Calculated properties

compound  space group  system  theory  remark  theoretical min. direct gap [eV]  measured
beta-Si3N4  No. 176  uniaxial [11-20] strain of +2%  PBE0@PBE  -  6.701  unstrained Si3N4 (γ, spinel, Fd-3m): band gap 5.05 eV
trigonal AlGa3As4  No. 156  -  GW (G0W0 from PBE)  -  1.342  Ga0.75Al0.25As (alloy, F-43m): band gap 1.81 eV (film, 300 K, direct, reflectivity)
rhombohedral Cd7S6Se  No. 160  (0001) in-plane biaxial strain of -1.5%  rSCAN  -  1.026  -
CaPbTi2O6  P4mm  -  HSE06  -  4.481  -
Cd3Zn5S8  P3m1  -  HSEsol  -  2.198  -
K4NaCl5  C2/m  -  vdW-DF-cx  -  5.123  -
TlCl  Fm-3m  -  PBE  -  2.557  TlCl (CsCl structure, Pm-3m): smallest direct gap 3.41 eV (4.2 K, X6+ to X6-)
monoclinic GeSi3O8  No. 5  (001) in-plane biaxial strain of -0.8%  WC  -  5.021  -
rhombohedral CaSrO2  No. 166  -  HSE06@PBE  -  5.464  -
AlBN2  P-62m  at 1 GPa  rev-vdW-DF2  -  2.544  -
cubic ScAl3N4  No. 215  -  B3LYP  -  5.454  -
monoclinic Li4GeCO6  No. 5  -  HSE06@PBE  -  6.366  -
ZnSnS2  P-6m2  -  rev-vdW-DF2  -  0.570  -
hexagonal SiSn  No. 186  -  HSEsol  -  0.628  -
Y3Si6N11  P4bm  at 3 GPa  HSE06@PBE  -  4.495  -
GeSe  -  two-dimensional (2D) nanosheet  PBE+SOC  -  0.881  -
MgZn3O4  P3m1  -1% biaxial strain in the (0001) plane  HSE06@PBE  -  2.988  MgZn3O4 (alloy, P63mc): band gap 3.83 eV (film, optical absorption)
cubic perovskite SnPbO3  -  uniaxial [001] strain of +2%  HSE06@PBE  -  4.025  unstrained SnPbO3 (Fd-3m): band gap 2.8 eV (powder, UV-vis diffuse reflectance)
Pb6SSe5  P2/m  -  PBE0  -  1.512  -
YSc4InN6  Cm  -  r2SCAN  -  0.968  -
monoclinic In8P7Sb  No. 8  -  HSE03  -  0.268  -
γ-In2Se3  P61  -  PBEsol  -  0.996  band gap 2.0 eV (γ, approximate)
trigonal MoTiCaO6  No. 149  uniaxial [0001] strain of -1%  AM05  -  2.818  -
Al2PAs  P-4m2  +1.5% shear strain between [001] and [110]  HSE06  -  2.223  -
monoclinic TiSiO4  No. 3  uniaxial [010] strain of -0.8%  HSE06  -  5.804  -
tetragonal GeO  No. 129  at a pressure of 1.5 GPa  GW (G0W0 from PBE)  -  2.461  -
rhombohedral CdCs2Se2O6  No. 166  -  PBE  -  4.179  -
Si2GeSn  Pmm2  +1% uniaxial strain along [001]  PBE0  doubtful: the step to a band edge, which was taken from another method's bands, may not hold here  1.583  -
CaMg2Sb2  P-3m1  +2.4% biaxial strain in the (10-10) plane  LDA  -  1.479  -
rhombohedral Al2O3  No. 160  -  r2SCAN  -  5.065  Al2O3 (R-3c): band gap 8.8 eV
zinc-blende BP  No. 216  (001) in-plane biaxial strain of +1.5%  GFN1-xTB (tight binding)  -  2.915  BP (F-43m): smallest direct gap 4.25 eV (film, photo- and electroreflectance)
trigonal GaAl2P2As  No. 156  -  LDA  -  1.513  -